Ba2SrTi3O9 (space group Cmmm) | PET-MAD-S 1.6 (machine-learned potential) | mean atomic volume: 12.5 Å³ per atom
InAlSb2 (space group R3m), -3% uniaxial strain along [0001] | SevenNet-0+D3(BJ) (machine-learned potential) | mean atomic volume: 31.7 Å³ per atom
alpha-PbO2-type tin dioxide (space group Pbcn), external pressure of 6 GPa | MACE-MPA-0 (machine-learned potential) | mean atomic volume: 11.9 Å³ per atom; vs experiment: SnO2 (P42/mnm) at ambient pressure: volume = 11.97 Å³/atom (diffraction)
CsCl (space group F-43m) | PBEsol | mean atomic volume: 56.0 Å³ per atom; vs experiment: CsCl (Pm-3m): volume = 34.84 Å³/atom (diffraction)
FeCoNi (space group I4mm) | EAM (force field) | mean atomic volume: 11.3 Å³ per atom
TiMoCSn (space group Pmm2), external pressure of 6 GPa | PBEsol | mean atomic volume: 16.4 Å³ per atom
Ba$_2$H$_3$NSe$_6$ (space group P$\bar{6}$2m) | PBE+D3 | mean atomic volume: 24.1 Å³ per atom
ordered W$_{0.6}$Mo$_{0.4}$ (space group Fmmm), (100) biaxial strain, ε = -2.4% | PBEsol | mean atomic volume: 15.1 Å³ per atom
tantalum monoxide (TaO) (space group Pm$\bar{3}$m) | MACE-MPA-0 (machine-learned potential) | mean atomic volume: 12.8 Å³ per atom; vs experiment: TaO (Fm-3m): volume = 10.50 Å³/atom (diffraction)
Cs$_4$PdNiSb$_4$ (space group C2/m) | WC | mean atomic volume: 36.6 Å³ per atom
AuCuSnBi (space group P3m1) | PBEsol | mean atomic volume: 21.7 Å³ per atom
Ag$_2$Nb$_4$O$_{11}$ (space group C2/m) | r2SCAN+rVV10 | mean atomic volume: 13.5 Å³ per atom; vs experiment: Ag2Nb4O11 (Cc): volume = 12.12 Å³/atom (diffraction)